Calculated properties

compound  symmetry  system  functional  remark  result  experiment
Hf4BC3  Pm-3m  +2.4% uniaxial strain along [111], other dimensions held  r²SCAN  -  electronic density of states near the Fermi level (within about 0.2 eV) 0.257 states/eV per atom; uniaxial normal stress (compression negative) 10.12 GPa  -
CoNiZrHf  F4̄3m, cubic  with the lattice vectors of HfZrRuCo  r2SCAN+rVV10  -  electronic density of states near the Fermi level (within about 0.2 eV) 0.734 states/eV per atom; Fermi velocity averaged over the Fermi surface 3.631 10⁵ m/s; spin polarisation near the Fermi level 7.43 %; maximum site-projected spin moment 1.468 μ_B  -
Ni₄PtPdB₂  Amm2, orthorhombic  (001) plane strained biaxially by -0.8%  PET-OMat-S (machine-learned potential)  -  mean atomic volume 10.5 Å³ per atom  -
C₅H₁₁NO₂  P2₁/c, monoclinic  -  rVV10  -  mean atomic volume 8.2 Å³ per atom  volume = 8.79 Å³/atom (100 K, diffraction)
NiPt₂Si  Fmmm, orthorhombic  -  GGA-PBEsol  doubtful: the average over energy may be far from the value at the Fermi level itself, and can even change the other way  electronic density of states near the Fermi level (within about 0.2 eV) 0.379 states/eV per atom  -
TeO₂  Fdd2, orthorhombic  -  GGA-PBEsol  -  mean atomic volume 15.4 Å³ per atom  TeO2 (P41212): volume = 14.70 Å³/atom (diffraction)
Al₄Cu₃IrTa₄  Amm2, orthorhombic  under an applied pressure of 10 GPa  r²SCAN  -  lattice parameter a 7.958 Å; unit-cell parameter b 4.953 Å; lattice parameter c 8.502 Å; mass density 12.04 g/cm3; ⟨d_NN⟩ 2.534 Å; average nearest-neighbor distance at the 12-coordinate Ir site 2.659 Å  -
Cs₂SiH₆  Fm3̄m, cubic  -1% [001] uniaxial strain  r²SCAN  -  mean atomic volume 17.1 Å³ per atom  -
AlB2-type CrB₂  P6/mmm, hexagonal  -0.5% [0001] uniaxial strain  GGA-PBEsol  -  mean atomic volume 7.4 Å³ per atom  unstrained CrB2 (P6/mmm): volume = 7.82 Å³/atom (diffraction)
SnAu₂BaSeS₃  P1, triclinic  -  GGA-PBEsol  -  ΔE_f -0.74 eV/atom  -
CdAuSb  P63mc  -  r²SCAN  -  mean atomic volume 23.7 Å³ per atom  -
Pt2AuCu2Pd3  C2/m  +1.2% uniaxial strain along [010]  r²SCAN  -  mean atomic volume 14.7 Å³ per atom  -
C8H20Cl4Se2Sn  P21/c  at 1 GPa  rVV10  doubtful  hole conductivity effective mass (directional harmonic mean) 2.531 m₀  -
Ta₂ZnO₆  C2, monoclinic  (001) plane strained biaxially by +2.4%  r²SCAN  -  mean atomic volume 12.8 Å³ per atom  unstrained Ta2ZnO6 (Pbcn): volume = 11.32 Å³/atom (diffraction)
TiBaO₃  P6₃/mmc, hexagonal  -  r²SCAN  -  mass density 5.280 g/cm3; ⟨d_NN⟩ 2.151 Å; lattice parameter a 5.788 Å; lattice parameter c 5.056 Å; average nearest-neighbor distance at the 6-coordinate Ti site 1.965 Å  TiBaO3 (phase not stated): density = 6.02 g/cm³ (with 0.45 wt% Fe2O3)
Sn₄CuPd  P4/mmm, tetragonal  -0.75% [001] uniaxial strain  GGA-PBEsol  -  mean atomic volume 21.9 Å³ per atom  -
Mn2TaS4  C2/m  -  SevenNet-0 (machine-learned potential)  -  ΔE_f -0.71 eV/atom  -
CoTi  Pm3̄m, cubic  (110) plane strained biaxially by +2%  PBEsol+SOC  -  net magnetic moment μ 0.34 μB/atom  -
Ti₃HfC₃Si  R3m, rhombohedral  -0.5% [0001] uniaxial strain  SOGGA  -  electronic density of states near the Fermi level (within about 0.2 eV) 0.281 states/eV per atom  -
NiCoMn₂  Cmmm, orthorhombic  -  OFR2  -  electronic density of states near the Fermi level (within about 0.2 eV) 1.179 states/eV per atom; Fermi velocity averaged over the Fermi surface 2.883 10⁵ m/s; spin polarisation near the Fermi level 43.90 %; maximum site-projected spin moment 1.378 μ_B  -
Sn₂CdPb₅Se₈  Cm, monoclinic  -  DFT-LDA  doubtful: it includes the strain energy of another functional's geometry  ΔE_f -0.53 eV/atom  -
RbKSe₂O₈F₂  P1, triclinic  -  HSE  -  mean atomic volume 17.7 Å³ per atom  -
NiPt₉Mg₂  P4/mmm, tetragonal  -  DFT-LDA  -  electronic density of states near the Fermi level (within about 0.4 eV) 0.988 states/eV per atom  -
RaLi₂GeSe₄  I4̄2m, tetragonal  -1.6% [100] uniaxial strain  r²SCAN  -  hole conductivity effective mass (directional harmonic mean) 0.877 m₀; E_strained − E_unstrained 0.785 meV per atom; uniaxial normal stress (compression negative) -0.685 GPa  -